Calculated properties

r2SCAN gives GaInN2 (gallium indium nitride) (P-4m2, No. 115) (at 1.5 GPa) an average volume per atom of 13.3 Å³ per atom.
PBE0@PBE gives Sb2Se2Te (R-3m, No. 166) (+3% (0001) biaxial strain, out-of-plane dimension fixed) a computed Eg of 1.02 eV.
PBE+U predicts that Gd2RuMnO6 (Fm-3m) (remark: doubtful) has a density of states N(E) averaged over approximately EF ± 0.2 eV of 0.415 states/eV per atom and a spin polarization around the Fermi energy of -6.32 %.
rev-vdW-DF2 predicts that PtSiCSn (P3m1, No. 156) has a density of states N(E) averaged over approximately EF ± 0.4 eV of 0.348 states/eV per atom.
r2SCAN predicts that RuPt intermetallic (R-3m, No. 166) (remark: without LO-TO splitting) has a highest Γ-point phonon frequency of 210 cm⁻¹.
PBEsol predicts that Sc3In2N5 (scandium indium nitride) (R-3m, No. 166) (+2.4% (0001) biaxial strain, out-of-plane dimension fixed) has an effective mass of electrons of 0.64 m₀.
r2SCAN gives MgTaReZn intermetallic (F-43m, No. 216) a density of states N(E) averaged over approximately EF ± 0.2 eV of 0.452 states/eV per atom and an average Fermi velocity of 6.015 10⁵ m/s.
PBE+SOC predicts that rock-salt RbBr (at 4 GPa) has an effective mass of electrons of 0.35 m₀.
PET-MAD-S 1.6+D3(BJ) (machine-learned potential) gives PtS2 (platinum sulfide) (P-3m1, No. 164) ((0001) in-plane biaxial strain of -0.8%) (remark: doubtful: it relaxed to a cell whose proportions differ from the given one's by over 8%) a strain energy per atom of 1.359 meV/atom and a ⟨σ∥⟩ (tension positive) of -1.467 GPa.
LDA predicts that Ge2Ga2Se5 (P-3m1, No. 164) has an average volume per atom of 20.7 Å³ per atom.
PET-OMat-S (machine-learned potential) gives CdZnO2 (cadmium zinc oxide) (P3m1, No. 156) (ε = +1.5% along [0001], all other strain components zero) a strain energy per atom of 1.789 meV/atom and a uniaxial stress σ (positive in tension) of 2.603 GPa.
PBEsol gives a free-standing 2D crystal of GeSnS2Se2 (+1.2% in-plane biaxial strain) (remark: without LO-TO splitting) a highest Γ-point phonon frequency of 338 cm⁻¹.
PBE+D3 gives La2LuAlO6 (lanthanum lutetium aluminum oxide) (C2/m, No. 12) an average volume per atom of 12.9 Å³ per atom.
HSE06@PBE predicts that AlInGa2As4 (aluminum indium gallium arsenide) (P-4m2, No. 115) has a computed direct gap Eg,dir of 1.088 eV.
LDA gives FeNi2 intermetallic (Cmmm, No. 65) a density of states N(E) averaged over approximately EF ± 0.2 eV of 0.871 states/eV per atom, a spin polarization around the Fermi energy of -54.12 % and a maximum site-projected spin moment of 2.509 μ_B.
PBEsol predicts that HfSn2GeN4 (Cm, No. 8) has a cell parameter a of 9.404 angstrom, a lattice parameter b of 5.808 angstrom, a cell length c of 5.292 angstrom, a crystal density of 7.448 g cm⁻³, an average nearest-neighbor distance of 1.982 angstrom and a lattice parameter β (conventional cell) of 122.9 degrees.
PBEsol predicts that WNbGeSi3 (Amm2, No. 38) ((100) in-plane biaxial strain of +3.6%) has an average volume per atom of 15.2 Å³ per atom.
MS2 predicts that 3R-WS2 (R3m, No. 160) ((0001) in-plane biaxial strain of -3.6%) has a computed Eg of 1.15 eV. When unstrained WS2 (3R, R3m) is measured, the optical gap is 2.07 eV.
PBEsol predicts that Pb2ZrNbO6 (P4mm) (+2.4% biaxial strain in the (001) plane) has a density of states N(E) averaged over approximately EF ± 0.2 eV of 0.408 states/eV per atom, a strain energy per atom of 9.909 meV/atom and a ⟨σ∥⟩ (tension positive) of 4.735 GPa.
r²SCAN+D3(BJ)-ATM predicts that rock-salt CaO ((001) in-plane biaxial strain of +1%) (remark: without LO-TO splitting) has a highest Γ-point phonon frequency of 305 cm⁻¹. As measured, unstrained CaO (Fm-3m) has a highest zone-centre phonon of 311 cm⁻¹.
r2SCAN predicts that La4MgOS6 (P63mc) (+2% uniaxial strain along [0001]) has a harmonic mean of the directional hole effective masses of 0.823 m₀.
PBE gives HfPbO2S (P4/mmm, No. 123) (at 3 GPa) an average volume per atom of 17.4 Å³ per atom.
SevenNet-0 (machine-learned potential) predicts that Zn6SnPbO2 (Fm-3m) (remark: without LO-TO splitting) has a highest Γ-point phonon frequency of 183 cm⁻¹.
MACE-MPA-0 (machine-learned potential) gives BaMgSn2O6 (barium magnesium tin oxide) (P4/mmm, No. 123) (remark: without LO-TO splitting) a highest Γ-point phonon frequency of 762 cm⁻¹.